{"formula": "monoclinic CaNi5O10 (001) surface", "sg": "C2/m", "xc": "r2SCAN", "surface energy [J m⁻²]": 0.58}
{"formula": "trigonal CaLi3Si8", "sg": "P-3m1", "xc": "r2SCAN", "volume [Å³/atom]": 19.6}
{"formula": "orthorhombic B2Be2GeO7", "sg": "Imm2", "xc": "r2SCAN", "net spin moment [μB per atom]": 0.00}
{"formula": "monoclinic CsCuPSe3", "sg": "P21/c", "xc": "r2SCAN", "D_calc [g cm⁻³]": 4.41, "crystal binding energy relative to isolated atoms [eV/atom]": 3.24}
{"formula": "CdTiO3", "sg": "Pnma", "xc": "r2SCANh", "calculated smallest direct gap [eV]": 3.55, "calculated fundamental gap including spin–orbit effects [eV]": 3.55, "D_calc [g cm⁻³]": 6.35, "measured": "band gap 2.8 eV (powder, diffuse reflectance), density 6.5 g/cm³ (orthorhombic, 298 K)"}
{"formula": "orthorhombic O12Sc2Sn3Te", "sg": "Cmm2", "xc": "r2SCAN", "net spin moment [μB per atom]": 0.00}
{"formula": "LiAlO2", "sg": "I-42d", "case": "temperature: 300, mass of: Al, mass: 10.8", "xc": "Boltzmann equation in r2SCAN, with Al's mass set to 10.8", "average lattice thermal conductivity at 300 K (BTE, r2SCAN) with the atomic mass of one element changed [W/(m·K)]": 32.54, "lattice thermal conductivity along the most conductive direction at 300 K (BTE, r2SCAN, atomic mass of one element changed) [W/(m·K)]": 38.57, "minimum over directions of the lattice thermal conductivity κl at 300 K from r2SCAN Boltzmann transport with mass substitution on one element [W/(m·K)]": 29.53, "r2SCAN-BTE phonon thermal conductivity anisotropy factor (highest/lowest direction) at 300 K after changing the atomic mass of one element": 1.31, "mean phonon thermal conductivity of the isotopically pure crystal at 300 K from the Boltzmann transport equation in r2SCAN, with the mass of one element altered [W/(m·K)]": 33.46, "average phonon linewidth-to-frequency ratio at 300 K from the r2SCAN Boltzmann transport equation with the mass of one element modified [%]": 0.60}
{"formula": "orthorhombic Bi2Ru", "sg": "Pnnm", "xc": "r2SCAN", "volume [Å³/atom]": 24.1}
{"formula": "monoclinic AgAsCuP3", "sg": "P21", "case": "temperature: 600, doping: 19", "xc": "a constant relaxation time in r2SCAN with spin-orbit coupling", "Seebeck coefficient at 600 K and an electron concentration of 10¹⁹ cm⁻³ in the constant relaxation time approximation [uV/K]": -393, "S (p = 10¹⁹ cm⁻³, T = 600 K, constant τ) [uV/K]": 475}
{"formula": "orthorhombic Co3FeNi2", "sg": "Cmmm", "xc": "r2SCAN", "calculated energy band gap [eV]": 0.00}
{"formula": "tetragonal AsGaSe4", "sg": "I-4", "xc": "HSE06", "calculated energy band gap [eV]": 1.48}
{"formula": "Pd3CuZn2", "sg": "P4/mmm", "xc": "r2SCAN", "net spin moment [μB per atom]": 0.00}
{"formula": "tetragonal Bi2ClIO2 (001) surface", "sg": "P4/nmm", "xc": "r2SCAN+rVV10", "surface energy [J m⁻²]": 0.14}
{"formula": "trigonal MgPb4S4Se", "sg": "P3m1", "xc": "r2SCAN+rVV10", "remark": "without LO-TO splitting", "ω_max(Γ) [cm⁻¹]": 391}
{"formula": "tetragonal O6SbScSn", "sg": "P42nm", "xc": "r2SCAN", "D_calc [g cm⁻³]": 5.91, "decomposition energy ΔEd (compound minus competing phases) [meV per atom]": 0, "crystal binding energy relative to isolated atoms [eV/atom]": 5.31}
{"formula": "tetragonal Ag2Pd3Zn", "sg": "P4/mmm", "xc": "r2SCAN", "formation energy [eV/atom]": -0.27}
{"formula": "hexagonal CaTe", "sg": "P63/mmc", "xc": "TASK", "calculated difference between the minimum direct gap and the fundamental gap with the TASK functional [eV]": 0.66}
{"formula": "Sn2Te3", "sg": "R-3m", "case": "spin-orbit: if heavy", "xc": "Eliashberg theory (on r2SCAN's linear response, with PBEsol's spin-orbit correction)", "logarithmic average phonon frequency ω_log in r2SCAN, including any spin-orbit correction [meV]": 6.3, "defect-free London length λL calculated with r2SCAN, including the spin-orbit correction if any [nm]": 80, "ξ_clean (r²SCAN, incl. spin-orbit coupling correction, if any) [nm]": 130, "spread of the SC gap Δ(k) over the FS (r2SCAN, incl. any SOC correction) [%]": 36, "λ⟨ω²⟩ (r2SCAN, with any SOC correction) [meV²]": 59}
{"formula": "Sb3Te2", "sg": "R-3m", "xc": "r2SCAN", "square root of the Fermi-surface average of v_F² [10⁵ m/s]": 7.58, "ħω_p,a [eV]": 5.35, "ωp,b [eV]": 5.35, "c-axis plasma frequency [eV]": 4.83}
{"formula": "cubic InMg", "sg": "Fd-3m", "xc": "r2SCAN", "D_calc [g cm⁻³]": 4.93, "decomposition energy ΔEd (compound minus competing phases) [meV per atom]": 51, "crystal binding energy relative to isolated atoms [eV/atom]": 2.14, "N(EF) [per eV per atom]": 0.39}
{"formula": "orthorhombic PbSr2", "sg": "Pnma", "xc": "r2SCAN", "formation energy [eV/atom]": -0.69}
{"formula": "tetragonal BeS3Si", "sg": "P42/mnm", "xc": "r2SCAN+rVV10", "net spin moment [μB per atom]": 0.00}
{"formula": "rhombohedral Ca3GeN3", "sg": "R-3", "xc": "r2SCAN", "D_calc [g cm⁻³]": 3.45, "decomposition energy ΔEd (compound minus competing phases) [meV per atom]": -3, "crystal binding energy relative to isolated atoms [eV/atom]": 4.49}
{"formula": "hexagonal BeCTi", "sg": "P63/mmc", "xc": "r2SCAN", "volume [Å³/atom]": 8.6}
{"formula": "triclinic FeMoO3", "sg": "P-1", "xc": "r2SCAN+U", "D_calc [g cm⁻³]": 5.85, "decomposition energy ΔEd (compound minus competing phases) [meV per atom]": 71}
{"formula": "BN", "sg": "F-43m", "xc": "r2SCAN", "calculated energy band gap [eV]": 5.00, "measured": "band gap 6.36 eV (zincblende, 298 K)"}
{"formula": "trigonal La2O6W", "sg": "P31c", "xc": "r2SCANh", "remark": "without LO-TO splitting", "ω_max(Γ) [cm⁻¹]": 811}
{"formula": "trigonal Be2C9Si8", "sg": "P3m1", "xc": "r2SCAN", "formation energy [eV/atom]": -0.22}
{"formula": "hexagonal AlBe3N3 (11-28) surface", "sg": "P63/mmc", "xc": "r2SCAN", "surface energy [J m⁻²]": 1.96}
{"formula": "tetragonal Bi2GaS4", "sg": "P-4m2", "xc": "r2SCAN, from the optical spectrum", "Drude plasma frequency [eV]": 4.58}
{"formula": "Lu2AgSi3", "sg": "Imm2", "xc": "LDA", "shear modulus [GPa]": 55, "E [GPa]": 142}
{"formula": "triclinic K2Ge2S5·H2O", "sg": "P1", "xc": "r2SCAN", "volume [Å³/atom]": 24.7}